Task: estimate the DFT (r2SCAN) result for a (1 0 5)-oriented surface of paraelectric Ta2Bi2SrO9 (I4/mmm) (remark: perhaps lowered by a distortion).
Answer: γ_surf 1.2 J/m²

Q: What does r²SCAN+rVV10 give for a (0 1 3)-oriented surface of Rh4Sc5Si6 (Immm)?
A: The γ_surf is 2.0 J/m².

Q: What does DFT (r2SCAN) give for Nb3Li4TeO12 (P1)?
A: The magnetization M is 0.0 μB per atom.

Q: What does r²SCAN+rVV10 give for Sc2CoIn (P4/mmm)?
A: The bulk modulus is 87 GPa.

Q: What does Boltzmann equation in PET-OMat, on a structure that the potential relaxed and DFT didn't give for alpha-MnMoO4-type VCrO4 (C2/m) (temperature: 300) (remark: without scattering by spins)?
A: The isotropic average of the lattice thermal conductivity κl at 300 K from MLP-based BTE calculations is 7.47 W m-1 K-1, the BTE-calculated κ_latt in the direction of easiest heat flow at 300 K (ML interatomic potential) is 7.87 W m-1 K-1, the lattice thermal conductivity along the least conductive direction at 300 K (BTE, machine-learned potential) is 6.97 W m-1 K-1, the anisotropy factor κ_lat(max)/κ_lat(min) at T = 300 K from the BTE with MLIP force constants is 1.13, the Tr(κL)/3 of the isotope-pure crystal at 300 K from the phonon Boltzmann equation with an ML interatomic potential is 7.49 W m-1 K-1 and the κL along a at 300 K (MLIP, BTE) is 7.59 W m-1 K-1.

Task: estimate the DFT (r2SCAN) result for Co2DyGe2 (I4/mmm) (remark: 4f moments left out).
Answer: maximum local magnetic moment 0.90 Bohr magnetons, Js 0.00 T, Fermi-level spin polarization magnitude 0.00 % and energy by which FM order is favored over the best competing order -28 meV per magnetic atom

Task: estimate the r²SCAN+rVV10 result for SnZnCu2Te3Se (Cm).
Answer: mean atomic volume 27 Å3/atom

Q: What does DFT (r2SCAN) give for Co2Ge (Pnma)?
A: The principal plasma energy ratio ħω_p,mid/ħω_p,max is 0.84, the solar absorptance of a flat surface is 42 %, the daylight transmittance at a film thickness of 10 nm is 24 %, the plasmonic figure of merit −ε′/ε″ at 633 nm is 0.17, the reflectance R at λ = 633 nm is 59 % and the 633 nm reflectivity contrast between light polarizations is 3 points.

Task: estimate the hybrid DFT (HSE06) result for CdHgTe2 (R3m).
Answer: magnetization M 0.0 μB per atom

Task: estimate the DFT (r2SCAN) result for a (2 1 1)-oriented surface of SnBaK2Te4 (I-42m).
Answer: γ_surf 0.3 J/m²

Q: What does DFT (r2SCAN) give for AgPtBa6 (C2)?
A: The mean atomic volume is 54 Å3/atom.

Task: estimate the r²SCAN, harmonic result for Cu2SnTe3 (Imm2).
Answer: highest frequency in the r²SCAN phonon dispersion 188 cm⁻¹, r2SCAN minimum phonon frequency ω_min over cell-doubling modes (< 0 if imaginary) 35 cm⁻¹, first phonon band gap edge ratio from r2SCAN (upper/lower, 1 when there is no gap) 1, one-dimensional root-mean-square displacement of tin at 0 K from r2SCAN 0.0406 angstrom, Sn phonon band center from r2SCAN 122 cm⁻¹ and Sn-sublattice mean force constant at the r2SCAN level 128 N/m

Measurements on Al2Ge2O7 (C2/c) find a volume of 11.39 Å³/atom (diffraction).
Q: What does DFT (r2SCAN) give for Al2Ge2O7 (P2_1/c)?
A: The mean atomic volume is 11 Å3/atom.

Q: What does r²SCAN+rVV10 give for a (0 4 1)-oriented surface of Sc2YTe (Cmcm)?
A: The γ_surf is 1.2 J/m².

Q: What does hybrid DFT (HSE06) give for Sb2AsS2 (C2/m)?
A: The calculated Eg is 0.6 eV.

Task: estimate the hybrid DFT (HSE06) result for PtCuF6 (P-1).
Answer: E_f -1.6 eV atom⁻¹

As measured, DyKO2 (R-3m) has a density of 5.95 g/cm³ (α-NaFeO2 type, powder, directly measured, not X-ray density).
Q: What does DFT (r2SCAN) give for DyKO2 (R-3m)?
A: The calculated density is 6.07 g/cm³ and the formation energy with respect to competing phases is -155 meV atom⁻¹.

Task: estimate the r²SCAN0 result for Ca2GeO4 (Cmc2_1).
Answer: magnetization M 0.0 μB per atom

Q: What does Eliashberg theory (on r²SCAN's linear response, with PBEsol's spin-orbit correction) give for Ni4Sb3Te5 (R3)?
A: The electronic heat capacity coefficient calculated with r2SCAN, after any correction for spin-orbit interaction is 19.51 mJ/(mol K²), the anisotropic Eliashberg Tc (r2SCAN, with any spin-orbit correction) is 0.4 K, the λe-ph is 0.38, the Tc (isotropic Migdal–Eliashberg) is 0.2 K, the clean-limit London penetration depth (r2SCAN, with any spin-orbit correction) is 69 nm and the ξ0 (clean limit, r2SCAN + any SOC correction) is 2533 nm.

Q: What does r²SCANh give for BiBO3 (P21/c)?
A: The magnetization M is 0.0 μB per atom.

Task: estimate the hybrid DFT (HSE06) result for AlIn2AsSe3 (Cm) (temperature: 300).
Answer: HSE06 κph(300 K) along the crystallographic c axis from the Peierls–Boltzmann equation 3.92 W m-1 K-1

Task: estimate the DFT (r2SCAN) result for PbNiO3 (R3c).
Answer: maximum local magnetic moment 1.57 Bohr magnetons, Js 0.00 T, Fermi-level spin polarization magnitude 0.00 % and energy by which FM order is favored over the best competing order -81 meV per magnetic atom

Task: estimate the PBEsol with the coupling to phonons result for AlZr3C4 (Pm-3m).
Answer: Sommerfeld constant γ 10.29 mJ/(mol K²)

Q: What does DFT (r2SCAN) give for a (4 1 1)-oriented surface of Y2B4C (Pbam)?
A: The γ_surf is 1.7 J/m².